Simulation summary

crystal; space group; system; functional; remark; formation energy [eV/atom]; experiment
GeSi2C2Sn; P3m1; -; SevenNet-0 (machine-learned potential); -; 0.43; -
hexagonal LiPd; P-6m2, No. 187; -; GGA-PBEsol; -; -0.40; -
rhombohedral FePSe3; R-3, No. 148; 2D form, layer count 1; PET-OMat-S (machine-learned potential); doubtful: it includes the strain energy of another functional's geometry; -0.15; -
Bi5SbSe9; -; 2D form; optB88-vdW; -; -0.27; -
monoclinic ZnGeCl6; C2, No. 5; -; r2SCAN+rVV10; doubtful: it includes the strain energy of another functional's geometry; -1.14; -
monoclinic In3PAsSb; Cm, No. 8; -; optB86b-vdW; doubtful: it includes the strain energy of another functional's geometry; -0.12; -
trigonal VPt3Se8; P-3m1, No. 164; 2D form, layer count 1; DFT-LDA; doubtful: it includes the strain energy of another functional's geometry; -0.25; -
monoclinic Al3As2PO12; C2, No. 5; -; MACE-MPA-0 (machine-learned potential); -; -2.38; -
SnBiSbTe4; R3m; sheet, 1 layer; DFT-LDA; -; -0.14; -
orthorhombic Ru3Ir; Imm2, No. 44; -; GGA-PBEsol; -; -0.05; -
monoclinic ScInGa2O6; Cm, No. 8; -; MACE-MPA-0 (machine-learned potential); -; -2.37; -
monoclinic ordered Sn0.5Si0.5Ge2N4; Pm, No. 6; -; RPBE; doubtful: it includes the strain energy of another functional's geometry; 0.13; -
rhombohedral alumina; R3m, No. 160; -; DFT-LDA; doubtful: it includes the strain energy of another functional's geometry; -3.37; Al2O3 (corundum, R-3c): formation enthalpy -1675.7 kJ/mol (single crystal, 298.15 K, combustion calorimetry)
orthorhombic Ga2AsCl; Pmn21, No. 31; -; GGA-PBEsol; -; -0.29; -
MgCdZn2O4; P3m1; -; PBE+D3; doubtful: it includes the strain energy of another functional's geometry; -1.68; -
orthorhombic zirconium disulfide; Pca21, No. 29; -; optB88-vdW; doubtful: it includes the strain energy of another functional's geometry; -1.75; ZrS2 (P-3m1): formation enthalpy -576.9 kJ/mol (at 298 K)